First-principles data

cubic barium fluoride, biaxially strained by -1.6% in the (110) plane
functional: DD-PBE0
calculated E<sub>g</sub>^dir: 11.53 eV
experiment: unstrained BaF2 (Fm-3m): smallest direct gap = 11.0 eV (far-UV reflectance)

MnAuF<sub>6</sub> (space group #148)
functional: LDA
D(E) averaged from about 0.2 eV below to about 0.2 eV above E<sub>F</sub>: 0.658 states/eV per atom
spin polarisation near the Fermi level: 94.04 %
maximum atom-resolved spin moment: 2.588 Bohr magnetons

RbVN<sub>2</sub> (space group #227)
functional: GGA-PBEsol
remark: doubtful
harmonic mean of the directional hole effective masses: 0.254 m_e

MoCu<sub>2</sub>Al (space group #10)
functional: SevenNet-l3i5 (machine-learned potential)
V/N: 13.9 Å^3/atom

CSi<sub>3</sub> (space group #187), biaxially strained by +2.25% in the (0001) plane
functional: HSE06
D(E) averaged from about 0.2 eV below to about 0.2 eV above E<sub>F</sub>: 0.080 states/eV per atom
total energy per atom referenced to zero strain: 12.11 meV/atom
average in-plane stress (σ<sub>xx</sub> + σ<sub>yy</sub>)/2 (tensile > 0): 5.634 GPa

Zr<sub>2</sub>Ni<sub>2</sub>GeSi (space group #99), at the lattice parameters of Nb<sub>2</sub>Ni<sub>2</sub>GeSi
functional: WC
calculated E<sub>gap</sub>: 0.00 eV

TaNi<sub>2</sub>Si<sub>2</sub> (space group #139), at a pressure of 10 GPa
functional: HSE06
V/N: 12.1 Å^3/atom

FeCo5Al3Si3 (space group Imm2)
functional: TM
D(E) averaged from about 0.4 eV below to about 0.4 eV above E<sub>F</sub>: 0.365 states/eV per atom
spin polarisation near the Fermi level: 52.03 %
maximum atom-resolved spin moment: 0.679 Bohr magnetons

B5N4P (space group I-4), +2.4% uniaxial strain along [001]
functional: GGA-PBEsol
lowest q = 0 optical phonon frequency ν<sub>opt</sub> (minus sign if imaginary): 492.8 1/cm
average lattice thermal conductivity at room temperature: 182.3 W/m·K
phonon thermal conductivity perpendicular to the c-axis at room temperature: 181.2 W/m·K
lattice thermal conductivity in the c direction at room temperature: 184.6 W/m·K
isotopically pure lattice thermal conductivity κ<sub>pure</sub> at room temperature, averaged over x, y and z: 209.6 W/m·K

HfSn3S3Se5 (space group P3m1), +1.5% uniaxial strain along [11-20]
functional: r2SCAN+D3(BJ)
mean transverse normal strain: -0.387 %

Rh<sub>7</sub>Ga (space group #225), uniaxial [001] strain of +0.8%
functional: HSE06
calculated E<sub>gap</sub>: 0.00 eV

half-Heusler TiCoAs
functional: PET-OMat-S+D3(BJ) (machine-learned potential)
isotropic aggregate V<sub>P</sub>: 6.449 km s⁻¹
aggregate shear-wave velocity V<sub>S</sub>: 3.577 km s⁻¹
θ<sub>D</sub> from the mean sound velocity: 490.2 K

Ti<sub>2</sub>NiSi<sub>2</sub> (space group #127)
functional: PET-OMat-S (machine-learned potential)
lowest q = 0 optical phonon frequency ν<sub>opt</sub> (minus sign if imaginary): 122.0 1/cm

Cd<sub>7</sub>S<sub>4</sub>Te<sub>3</sub> (space group #160)
functional: GGA-PBEsol
lowest q = 0 optical phonon frequency ν<sub>opt</sub> (minus sign if imaginary): 17.71 1/cm
average lattice thermal conductivity at room temperature: 2.691 W/m·K
phonon thermal conductivity perpendicular to the c-axis at room temperature: 2.971 W/m·K
lattice thermal conductivity in the c direction at room temperature: 2.129 W/m·K
isotopically pure lattice thermal conductivity κ<sub>pure</sub> at room temperature, averaged over x, y and z: 2.735 W/m·K

Fr<sub>2</sub>Li<sub>3</sub>I<sub>2</sub>Br<sub>3</sub> (space group #12)
functional: r2SCAN+SOC
ΔH<sub>f</sub>: -1.80 eV per atom

TaNbRuCu (space group #10)
functional: GGA-PBEsol
ΔH<sub>f</sub>: -0.07 eV per atom

Ta3AlC2 (space group P63/mmc), +1.5% uniaxial strain along [0001], other dimensions held
functional: PET-OMAD-S (machine-learned potential)
total energy per atom referenced to zero strain: 3.215 meV/atom
σ (uniaxial, tension positive): 5.207 GPa

CdZn<sub>4</sub>S<sub>4</sub>Se (space group #44)
functional: r2SCAN+rVV10
remark: doubtful: it includes the strain energy of another functional's geometry
ΔH<sub>f</sub>: -0.94 eV per atom

KGaBr<sub>3</sub> (space group #12)
functional: GGA-PBEsol
V/N: 34.4 Å^3/atom

ScAl3N4 (space group Amm2), at 4 GPa
functional: r²SCAN
V/N: 11.2 Å^3/atom

Sn4GeTe5 (space group I4)
functional: LDA
remark: doubtful: it includes the strain energy of another functional's geometry
ΔH<sub>f</sub>: -0.23 eV per atom

SrNiSi<sub>2</sub> (space group #12)
functional: r²SCAN
cell parameter a: 6.776 Å
length of lattice vector b: 3.908 Å
lattice parameter c: 6.150 Å
density: 4.440 g/cm^3
⟨d<sub>NN</sub>⟩: 2.551 Å
avg. distance from Sr to its 20 NNs: 3.566 Å

alpha-ThSi2-type lanthanum digermanide
functional: HSE06
lowest q = 0 optical phonon frequency ν<sub>opt</sub> (minus sign if imaginary): 64.32 1/cm

CaInAlSe<sub>4</sub> (space group #82)
functional: mTASK
electron effective mass: 1.01 m_e

Al<sub>2</sub>Se<sub>5</sub> (space group #87)
functional: HSE06
calculated E<sub>g</sub>^dir: 2.561 eV

Li<sub>2</sub>YBiTe<sub>4</sub> (space group #10)
functional: AM05
V/N: 28.5 Å^3/atom

lithium hexafluoroplumbate (Li<sub>2</sub>PbF<sub>6</sub>) (space group #162)
functional: r²SCAN
lowest q = 0 optical phonon frequency ν<sub>opt</sub> (minus sign if imaginary): 135.3 1/cm
average high-frequency dielectric constant: 2.451
static refractive index n(0) averaged over directions: 1.566
extraordinary minus ordinary refractive index: 0.005

Li<sub>2</sub>InAlSe<sub>2</sub>S<sub>2</sub> (space group #5)
functional: HSE06
ΔH<sub>f</sub>: -1.18 eV per atom

Ti<sub>4</sub>AlSiC<sub>2</sub> (space group #187)
functional: rSCAN
V/N: 13.3 Å^3/atom

TaRuCoZn (space group F-43m)
functional: GGA-PBEsol
V/N: 13.4 Å^3/atom

SrCaHf2O6 (space group Pmc21)
functional: r²SCAN
V/N: 13.2 Å^3/atom

tetragonal manganese mononitride, under biaxial strain of +2.4% in the (001) plane, other dimensions fixed
functional: WC
net magnetization: 0.00 μ_B/atom